Computed values

## CdI2-type hafnium diselenide
optB86b-vdW results
sliding energy barrier: 2.90 meV Å⁻²
energy barrier for interlayer sliding at the more resistant gap if two exist: 2.90 meV Å⁻²

## B2CS (R3m)
r2SCAN+rVV10 results
calculated band gap: 1.68 eV

## alpha-strontium metasilicate (C2/c)
G0W0 from r2SCAN results
calculated E_g (G0W0): 7.88 eV

## RbSH (rubidium hydrosulfide) (P21/m), (100) slab
r2SCAN+rVV10 results
surface energy σ: 0.24 J m-2

## Ga2S5Te (P1)
r2SCAN+rVV10 results
closest approach in energy of the next band to the lowest conduction band in the vicinity of the CBM: 0.31 eV
effective electron mass m_n* in the direction of lowest mass: 0.35 m₀
electron effective mass in the heaviest direction: 4.17 m₀
splitting between the spin-up and spin-down conduction band minima: 0.00 eV
energy separation to the next conduction band at the CBM: 0.39 eV
minimum splitting between the top two valence bands near the VBM: 0.19 eV

## SrGdRh4 (F-43m), (111) surface
r²SCAN results
surface energy σ: 1.48 J m-2

## As2Ba2O8Pb(0001) slab (R-3m)
PBEsol results
surface energy σ: 0.46 J m-2

## Nb18NiO36Ti5 (P3)
r2SCAN+U results
theoretical density: 5.38 g/cc
energy above the lowest-energy combination of other phases: 48 meV atom⁻¹

## brownmillerite Sr2In2O5 (Ima2)
r2SCAN+rVV10 results
E_f: -2.42 eV atom⁻¹

## ErMn2Si2 (I4/mmm)
r²SCAN results
volume: 15.5 Å³ per atom

## Hf3Rb2Te6 (C2/m)
PBEsol results
bulk modulus: 30 GPa

## Ag7Al8CuO16 (P-6m2)
HSE06 results
magnetization M: 0.00 Bohr magnetons per atom

## CuGaPd3(001) slab (Cmcm)
r²SCAN results
WF: 4.75 eV

## Cd4HgTe5 (I-4)
G0W0 with spin-orbit coupling results
calculated band gap: 1.12 eV
lab value: Cd4HgTe5 (alloy, F-43m): band gap 1.05 eV (300 K, optical transmission)

## AlN3Ti2V2 (P63/mmc)
r²SCAN results
bulk modulus: 211 GPa

## BaMgO2 (P3121), Cl_i
r2SCAN, against HSE06's band edges results
energy separation between the deepest defect level and the nearest band edge: 1.56 eV
acceptor charge transition level referenced to the VBM: 1.56 eV

## SnPO3F (tin(II) monofluorophosphate) (P21/c)
the RPA on parting layers (on PBEsol's orbitals, with r2SCAN+rVV10's spacing and relaxation) results
ACFDT-RPA exfoliation energy E_exf: 14.5 meV Å⁻²

## beta-copper tetraborate, bands: r2scan, kelvin: 600
r2SCAN+DMFT on the frontier bands at 600 K results
instantaneous local magnetic moment along one axis from DMFT on the frontier bands: 1 μ_B

## Cu3RbTe2 (C2/m)
r2SCAN+rVV10 results
volume: 23.7 Å³ per atom

## alpha-gallium germanium telluride
r2SCAN+rVV10 results
theoretical density: 5.38 g/cc
energy above the lowest-energy combination of other phases: -3 meV atom⁻¹
cohesive energy E_c: 3.47 eV atom⁻¹
lab value: density 5.3 g/cm³ (rhombohedral, directly measured, below X-ray density)

## O16Sn11Sr4W (P1)
r²SCAN results
magnetization M: 0.00 Bohr magnetons per atom

## Pt5SbSi(102) slab (P4/mmm)
r²SCAN results
surface energy σ: 1.10 J m-2

## SnO2 (tin dioxide) (Pbcn)
HSE06 results
calculated minimum direct energy gap: 3.02 eV
calculated band gap including spin-orbit coupling: 3.02 eV
lab value: SnO2 (P42/mnm): band gap 3.6 eV (0 K), band gap 3.5 eV (approximate)

## Th2Zn17-type Al2Fe15Sm2 (R-3m)
r²SCAN results
remark: 4f moments left out
largest atomic magnetic moment: 2.81 μ_B
saturation magnetisation μ_0M_s: 1.59 T
magnitude of the spin polarization at the Fermi level: 51 %
magnetic energy difference ΔE = E_other − E_FM (lowest-energy other order): 104 meV per magnetic atom